Simulation summary

| formula | symmetry | system | experimental value | method | remark | theoretical band-gap energy [eV] |
|---|---|---|---|---|---|---|
| PtAgO<sub>2</sub> | P2/m | - | - | PBE0 | - | 2.4 |
| rhenium hexafluoride (ReF<sub>6</sub>) | R-3 | - | - | HSE06+D3(BJ) | - | 1.8 |
| A15 V<sub>3</sub>Pd | Pm-3n | +3.38% shear deformation between [001] and [110] | unstrained V3Pd (A15, Pm-3n): band gap = 0 eV (a metal, no gap) | hybrid DFT (HSE06) | - | 0.0 |
| CoCu2 | P-3m1 | +3% biaxial strain in the (0001) plane | - | DFT-PBEsol | - | 0.0 |
| germanium dioxide (GeO<sub>2</sub>) | P2<sub>1</sub> | - | GeO2 (amorphous): optical gap = 5.63 eV | hybrid DFT (HSE06) | - | 5.4 |
| Cs<sub>2</sub>GeClBr<sub>3</sub> | Immm | under biaxial strain of -3% in the (001) plane, other dimensions fixed | - | WC | - | 1.1 |
| CoGeOS | P4/nmm | - | - | hybrid DFT (HSE06) | - | 0.0 |
| SnZrS<sub>2</sub>Se<sub>2</sub> | - | 2D slab | - | HSEsol | - | 0.0 |
| Hg<sub>2</sub>MgTe<sub>3</sub> | I4/mmm | - | - | r2SCAN+D3(BJ) | - | 0.0 |
| LuFeNO | P4/mmm | spins parallel | - | DFT (LDA) | - | 0.0 |
| C<sub>7</sub>H<sub>7</sub>ClO<sub>4</sub> | P-1 | - | - | HSE06+D3(BJ) | - | 3.8 |
| alpha-tungsten monoboride | I4<sub>1</sub>/amd | - | band gap = 0 eV (a metal, no gap) | hybrid DFT (HSE06) | - | 0.0 |
| CrCo<sub>2</sub>Ge | P4/mmm | +1.6% (110) biaxial strain | - | DFT-PBEsol | - | 0.0 |
| Ga<sub>4</sub>AlN<sub>2</sub>Sb<sub>3</sub> | R3m | - | - | DFT-PBEsol | - | 0.0 |
| vanadium monoxide (VO) | F-43m | - | - | N12 | not the ground state | 0.0 |
| lithium indium oxide (LiInO<sub>2</sub>) | R-3m | - | LiInO2 (I41/amd): optical gap = 4.0 eV (from a Tauc plot, at an unstated temperature, by diffuse reflectance, on a powder) | DFT-PBEsol | - | 1.9 |
| zirconium silicon telluride (ZrSiTe) | - | 2D slab, +3% uniaxial strain along the shortest lattice vector | - | DFT (LDA) | - | 0.0 |
| MgSc<sub>4</sub>Ir<sub>2</sub> | R-3m | - | - | rMS-RPBEl | - | 0.0 |
| C6H11NO5 | P1 | at 2 GPa | - | vdW-DF3-opt1 | - | 4.4 |
| guanajuatite (bismuth selenide) | - | -1.5% (001) biaxial strain | unstrained Bi2Se3 (tetradymite, R-3m): band gap = 0.27 eV (298 K) | evGW0@r2SCAN | - | 1.5 |
| nitrogen (N) | P6<sub>3</sub>/mmc | at 1.5 gigapascals | N2 (Pa-3): optical gap = 8.5 eV (film, 6 K, VUV absorption) | r2SCAN+rVV10 | - | 7.0 |
| BaAg2AlSe4 | I-42m | - | - | HISS | - | 0.0 |
| TiRuRhAl | F-43m | +2.4% biaxial strain in the (110) plane | - | DFT (r2SCAN) | - | 0.0 |
| K4OBr2 | I4/mmm | +3% uniaxial strain along [110], other dimensions held | - | HSE06@PBE | - | 2.5 |